Computed values

tetragonal intermetallic Ta2MnIn [P4/mmm, #123] / r²SCAN / computed band gap E_g 0.00 eV
cubic Hf3N4 [I-43d], +3% biaxial strain in the (110) plane / DD-r2SCANH+SOC / computed band gap E_g 1.86 eV [measured: unstrained Hf3N4 (I-43d): band gap 2.05 eV (soft X-ray absorption and emission spectroscopy)]
tetragonal intermetallic WMoPd4 [P4/mmm, #123], shear strain of +4.5% between the [001] and [110] directions / MVS / computed band gap E_g 0.00 eV
LaLuAl2O6 [P4/mmm] / r²SCAN / computed band gap E_g 3.74 eV
monoclinic barium copper gold arsenide Ba2CuAuAs2 [C2/m, #12], shear strain of +1.5% between the [010] and [100] directions / GGA-PBEsol / computed band gap E_g 0.00 eV
monoclinic Mn6Cd4TeS3Se6 [Pm, #6], ferromagnetic (010) planes stacked antiferromagnetically / HSE / computed band gap E_g 1.69 eV
MgAg2SnSe4 [I-42m], +1.5% biaxial strain in the (110) plane / HSE / computed band gap E_g 1.01 eV
trigonal intermetallic Fe3RhPt2 [P3m1, #156] / HISS / computed band gap E_g 0.00 eV
α-oxygen (O), under uniaxial strain of -1% in the [010] direction / HSE06+D3 / computed band gap E_g 4.28 eV
tetragonal LaSiBi2 [P4/mmm, #123], at the lattice parameters of LaGeBi2 / HSE / computed band gap E_g 0.00 eV
trigonal niobium molybdenum rhenium sulfide Nb2MoReS8 [P3m1, #156] / r2SCAN+rVV10 / computed band gap E_g 0.00 eV
brannerite-type ZnV2O6 [C2/m], -2% uniaxial strain along [001] / HSE / computed band gap E_g 3.53 eV [measured: unstrained ZnV2O6 (C2/m): band gap 2.09 eV (powder, diffuse reflectance)]
BaSrPbF6 [Imm2], +1% uniaxial strain along [100] / HSE / computed band gap E_g 6.36 eV
Ga4Al2PSb5 [P3m1], +2.25% uniaxial strain along [1-100] / MS2 (remark: doubtful: the gap is so narrow that the bands may be crossed or inverted) / computed band gap E_g 0.03 eV
tetragonal magnesium lead oxide MgPb5O6 [P4mm, #99], under 3 GPa / r2SCAN+rVV10 / computed band gap E_g 1.34 eV
orthorhombic intermetallic ZrRhPdPt [Pmmm, #47] / OFR2 / computed band gap E_g 0.00 eV